* AsSeBr [#186]: r2SCAN+D3(BJ) compression modulus 29 GPa
* Bi2O2Se [I4/mmm], +1.5% uniaxial strain along [100]: DFT-HSE06 cell volume per atom 18.5 Å³ per atom; vs experiment: unstrained Bi2O2Se (I4/mmm): volume = 18.49 Å³/atom (diffraction)
* SrGaSiH [P3m1]: PBE0 cell volume per atom 18.7 Å³ per atom; vs experiment: volume = 19.00 Å³/atom (diffraction)
* LaAgIn5 [P4/mmm]: DFT-r2SCAN cell parameter a 4.873 Å, c-axis lattice parameter 7.621 Å, calculated density 7.533 g cm⁻³, average nearest-neighbor distance ⟨d$_{NN}$⟩ 3.011 Å